AgIn2O6H4 (space group P-1) was studied in r²SCAN+rVV10, where its volume per atom equals 9.6 Å³ per atom.
Within r²SCAN+rVV10, KLi2O3H3 (space group P21/m) is found to have a volume per atom of 9.2 Å³ per atom.
TiNi2SiO6 (space group C2/c) was studied in r²SCAN+U, where its volume per atom equals 10.0 Å³ per atom.
Within r²SCAN, Eu2Si (space group Pnma) is found to have a volume per atom of 28.9 Å³ per atom. Experimentally, it has a volume of 30.87 Å³/atom (diffraction).